* TiHf5N6 [#12], (10-1)-oriented surface: r²SCAN surface energy 1.62 J/m2
* Zn4GdCa [#44]: r²SCAN E_form -0.36 eV/atom
* Zr5Si3N [#193], (11-22)-oriented surface: the study of adsorption in HSE06 (starting from r2SCAN's structures) HSE06 adsorption energy of CO -2.704 eV
* Ga2SbP [#122]: r2SCANh atomic volume 24.0 Å³/atom
* AgIn2AsSe2 [I-4m2]: HSE06+D3 magnetic moment per atom 0.00 μB per atom
* Ni3ZnY8F32 [#12]: r2SCAN+U (remark: the magnetic order is undecided) magnetic moment per atom 0.05 μB per atom
* Pd15TiLa16Sb32 [#121], (101)-oriented surface: r2SCAN+rVV10 surface energy 1.03 J/m2
* thorutite (Ti2ThO6): r2SCAN+U E_form -3.63 eV/atom [measured: formation enthalpy -3097 kJ/mol (298 K, oxide melt drop solution calorimetry)]
* Sr3B2O6 [#167]: r2SCAN+rVV10 magnetic moment per atom 0.00 μB per atom
* W2Y5O12 [#12], (11-2)-oriented surface: r2SCAN+U adsorption energy of NH3 at a cation site -1.14 eV
* SnThN [#129], neutral V(N), in the nitrogen-rich limit: r²SCAN defect formation energy 3.11 eV
* Pt3Rh13 [#38], (111)-oriented surface: r²SCAN surface energy 2.15 J/m2
* Cu5Pd4 [#139]: r²SCAN shear elastic modulus 48 GPa, elastic modulus (E) 130 GPa
* Ga2MgSiN4 [#31]: r2SCAN+rVV10 mass density 4.71 g/cc, energy above the lowest-energy combination of other phases 6 meV/atom, cohesive energy per atom 5.03 eV/atom
* IrNi3La2 [#166], neutral V(La), in the lanthanum-rich limit: r²SCAN defect formation energy 0.39 eV
* Hf4N5 [I4/m], interstitial H: r²SCAN E_bind (single H interstitial) 0.14 eV, ΔV on adding one H atom 0.3 Å3, Δμ_tot of the cell upon incorporation of a single H atom 0.00 μB
* SnPd2Li [#225], (110)-oriented surface: r²SCAN surface energy 0.97 J/m2
* hcp Cu: r2SCAN+rVV10 magnetic moment per atom 0.00 μB per atom
* rhombohedral perovskite CuLaO3: r2SCAN+rVV10 shear elastic modulus 68 GPa, elastic modulus (E) 181 GPa
* NbTe5 [Cmcm]: r²SCAN magnetic moment per atom 0.00 μB per atom
* Hf7ZrO16 [P1]: r²SCAN atomic volume 11.2 Å³/atom
* Ag2CdSiTeS3 [Cm], (001) surface: r²SCAN surface energy 0.30 J/m2
* Pd3Cs2S4 [#69]: r²SCAN bulk modulus K 24 GPa
* β-Li3PO4: r²SCAN E_form -2.59 eV/atom [measured: formation enthalpy -2096 kJ/mol (powder, 298.15 K, evaluated thermochemical data)]